Simulation summary

When PdNiGe (palladium nickel germanide) (space group #129) (+3% biaxial (001) strain at constant perpendicular cell length) is calculated with DFT (PBE), the density of states within about 0.2 eV of the Fermi level is 0.205 states/eV per atom, the energy relative to the unstrained cell is 24.01 meV/atom and the mean in-plane stress, positive in tension is 8.528 GPa. When SnGe7Si4 (space group #156) is calculated with r2SCAN+rVV10 (remark: doubtful: it includes the strain energy of another functional's geometry), the formation energy is 0.08 eV per atom. When fluorite-type LaH2 (uniaxial [001] strain of +0.75%) is calculated with DFT (PBE), the lowest optical phonon at the zone centre (negative if imaginary) is 783.4 cm⁻¹. When ordered GaP0.25As0.5Sb0.25 (space group #8) is calculated with DFT (PBEsol), the formation energy is -0.25 eV per atom. When Sr2HfZrO6 (space group P4/mcc) is calculated with DFT (PBE), the lattice constant a is 5.799 Å, the lattice constant c is 8.372 Å, the density is 6.381 g/cm³, the mean distance to the nearest neighbour is 2.201 Å, the shortest distance from Zr to its first shell of neighbours is 2.093 Å and the longest distance from Zr to its first shell of neighbours is 2.108 Å. When ordered RuGe0.5Si0.5 (space group #4) (ε_biax = +1% in the (001) plane) is calculated with PET-OMat-S (machine-learned potential) (remark: without LO-TO splitting), the highest zone-center phonon is 406 cm⁻¹. We ran PET-OMat-S (machine-learned potential) on omega-WB2 (ε_biax = -0.8% in the (10-10) plane) and found that its energy relative to the unstrained cell is 2.809 meV/atom and its mean in-plane stress, positive in tension is -6.130 GPa. When TaSiC2 (space group P3m1) (+0.5% biaxial strain in the (0001) plane) is calculated with DFT (PBE), the lattice constant a is 3.243 Å, the lattice constant c is 16.43 Å, the density is 7.758 g/cm³, the mean distance to the nearest neighbour is 1.977 Å, the shortest distance from Ta to its first shell of neighbours is 2.030 Å and the longest distance from Ta to its first shell of neighbours is 2.168 Å. We ran DFT (PBEsol) on ordered In0.5Al0.5N (space group #12) (remark: without LO-TO splitting) and found that its highest zone-center phonon is 683 cm⁻¹. We ran DFT-LDA on the Li-Mg-Au-Sn compound LiMgAuSn (space group #216) and found that its volume is 17.5 Å³ per atom. In the lab, LiMgAuSn (F-43m) shows a volume of 16.89 Å³/atom (diffraction). We ran DFT-LDA on Li7Cu2N3 (lithium copper nitride) (space group #166) and found that its formation energy is -0.47 eV per atom. We ran PET-OMat-S (machine-learned potential) on Li5SbO5 (space group #12) (uniaxial [001] strain of +3%) and found that its volume is 10.2 Å³ per atom. Measurements on unstrained Li5SbO5 (C2/m) find a volume of 9.64 Å³/atom (diffraction). When paraelectric LiNbO3 (pressure: 3 GPa) is calculated with DFT (PBEsol), the volume is 10.4 Å³ per atom. When LiNbO3 (R-3c) at ambient pressure is measured, the volume is 10.29 Å³/atom (diffraction). We ran DFT-LDA on ordered GeSe0.75S0.25 (space group #7) and found that its formation energy is -0.26 eV per atom. When the Co-Ni-Cu compound Co3Ni4Cu (space group #156) is calculated with MACE-MPA-0 (machine-learned potential) (remark: without LO-TO splitting), the highest zone-center phonon is 274 cm⁻¹. We ran HSE06@PBE on Be4TeSe3 (space group P-43m) and found that its theoretical band gap is 2.80 eV. When CTe3Se (space group #8) is calculated with DFT-LDA (remark: doubtful: it includes the strain energy of another functional's geometry), the formation energy is 0.71 eV per atom. We ran DFT (PBEsol) on SeTiO4 (space group #65) and found that its hole mass (harmonic mean over directions) is 1.634 m_e. When ordered Na0.5Li0.5NbO3 (space group #146) (uniaxial [0001] strain of -2.4%) is calculated with DFT (r2SCAN), the electron effective mass is 1.45 electron masses. We ran rev-vdW-DF2 on WSSe (space group #156) (ε_biax = +2.4% in the (0001) plane) and found that its electron effective mass is 0.42 electron masses. When GeHfO3 (space group #221) is calculated with AM05, the theoretical smallest direct gap is 1.854 eV. When a nanosheet of SnS2 (tin sulfide) (biaxially strained in plane by +3%) is calculated with DFT-LDA, the electron affinity is 5.55 eV. When matlockite-type BaFBr (space group P4/nmm) is calculated with DFT (PBEsol), the volume is 24.4 Å³ per atom. In experiments on it, the volume is 25.20 Å³/atom (diffraction). We ran SevenNet-0 (machine-learned potential) on the Sc-Ir-Cu-Al compound Sc4IrCuAl2 (space group #166) (+1% biaxial (0001) strain at constant perpendicular cell length) and found that its energy relative to the unstrained cell is 2.285 meV/atom and its mean in-plane stress, positive in tension is 1.946 GPa. When cubic YOF (space group #216) is calculated with WC (remark: doubtful: it includes the strain energy of another functional's geometry), the energy relative to the P4/nmm structure is 36.70 meV/atom. When wurtzite SiGe (space group P63mc) is calculated with hybrid DFT (HSE06), the theoretical smallest direct gap is 1.112 eV. We ran PBE+D3(BJ) on ordered GaSe0.5S0.5 (space group #187) (remark: doubtful) and found that its density is 4.500 g/cm³ and its lattice constant c is 15.63 Å. When RuPtCo4Si6 (ruthenium platinum cobalt silicide) (space group #121) is calculated with DFT (PBE), the density of states within about 0.4 eV of the Fermi level is 0.647 states/eV per atom. When a nanosheet of PbBr2 (lead bromide) (biaxially strained in plane by +1.2%) is calculated with DFT (PBEsol), the mean distance to the nearest neighbour is 3.032 Å, the height between the outermost atoms is 3.273 Å, the shortest distance from Br to its first shell of neighbours is 3.032 Å and the longest distance from Br to its first shell of neighbours is 3.032 Å. We ran DFT (PBE) on cinnabar-phase HgSe (space group #152) and found that its formation energy is -0.33 eV per atom. When HgSe (F-43m) is measured, the formation enthalpy is -0.308 eV/atom (298 K). When TlAlAs2 (thallium aluminum arsenide) (space group #123) (pressure: 3 GPa) is calculated with DFT (PBEsol), the lowest optical phonon at the zone centre (negative if imaginary) is 56.11 cm⁻¹. When Ba2CaWO6 (barium calcium tungsten oxide) (space group #87) (ε_biax = -4.5% in the (110) plane) is calculated with DFT (r2SCAN) (remark: doubtful), the hole mass (harmonic mean over directions) is 2.564 m_e.